DFT results

Cs3La3Si2Br4 (No. 9) | DFT-LDA | theoretical band gap: 0.5 eV
RbPbBr3 (No. 221), at 2 GPa | GW (G₀W₀@PBE) | theoretical band gap: 1.8 eV
Ge4SSeTe2 (No. 6), at 1.5 GPa | GW (G₀W₀@PBE) | theoretical band gap: 0.3 eV
Mg5ZnO6 (C2/m), -1.2% uniaxial strain along [100] | DFT (PBEsol) | theoretical band gap: 3.5 eV
TiSn2SiO8 (No. 2), on the lattice of TiSn2GeO8 | HSE06 hybrid DFT | theoretical band gap: 3.4 eV
wurtzite MgO (P63mc) | GW (G₀W₀@PBE) | theoretical band gap: 5.6 eV; vs experiment: MgO (Fm-3m): band gap = 7.8 eV
InScAl2N4 (No. 25), on the lattice of InGaAl2N4 | DFT (PBE) | theoretical band gap: 1.4 eV
ordered Ge2.5Si0.5N4 (No. 216), +3% uniaxial strain along [111] | PBE+D3(BJ) | theoretical band gap: 1.8 eV
GeZrO4 (Pmmn) | DFT (PBE) | theoretical band gap: 0.9 eV
SnCuO2, sheet, +3% uniaxial strain in its plane, at right angles to a shortest lattice vector | DFT-LDA | theoretical band gap: 0.0 eV
SnSSe (No. 8), +2% uniaxial strain along [010], other dimensions held | HSE06@PBE | theoretical band gap: 1.3 eV; vs experiment: SnSSe (alloy, P-3m1): band gap = 1.59 eV (nanostructure, diffuse reflectance)
BaSrTi2O6 (P4/mmm) | TASK | theoretical band gap: 2.6 eV; vs experiment: Ba0.5Sr0.5TiO3 (alloy, Pm-3m): optical gap = 3.2 eV (film, spin-coated at 8000 rpm on Si, annealed at 850 C, Tauc plot from reflectance)
CdTiO3 (Imma) | GW (G₀W₀@PBE) | theoretical band gap: 3.4 eV; vs experiment: CdTiO3 (Pnma): band gap = 2.8 eV (powder, diffuse reflectance)
HfWO5 (No. 8), +1% biaxial strain in the (100) plane | DFT (PBE) | theoretical band gap: 0.9 eV
Sc6GaN7 (No. 71), +1% biaxial strain in the (100) plane, other dimensions held | DFT (PBEsol) | theoretical band gap: 0.2 eV
Ga4As3Bi (No. 25), at 8 GPa | PW91 | theoretical band gap: 0.0 eV
AlYO3 (No. 156) | DFT (PBE) | theoretical band gap: 2.6 eV
1T-SnSe2, +5.4% shear strain between [1-100] and [0001] | HSE06@PBE | theoretical band gap: 1.2 eV; vs experiment: SnSe2 (P-3m1): band gap = 1.0 eV (n-type)
rhombohedral BaTiO3 (No. 160) | HSE06 hybrid DFT | theoretical band gap: 4.0 eV; vs experiment: BaTiO3 (P4mm): band gap = 3.3 eV (n-type)
FeSi-type OsSi (P213), -2% biaxial strain in the (111) plane | DFT (PBEsol) | theoretical band gap: 0.4 eV; vs experiment: unstrained OsSi (P213): band gap = 0.34 eV (direct)
ordered Mg0.5Zn0.5Se (No. 156), +1.5% uniaxial strain along [0001] | HSE06@PBE | theoretical band gap: 2.6 eV
Pb2Hg2SeTe3 (No. 6), on the lattice of Cd2Hg2SeTe3 | DFT-LDA | theoretical band gap: 0.0 eV
Y2GaAlO6 (P-6m2), on the lattice of Sc2GaAlO6 | DFT (PBE) | theoretical band gap: 3.4 eV
PbTiO4 (No. 65) | HSE06 hybrid DFT | theoretical band gap: 2.4 eV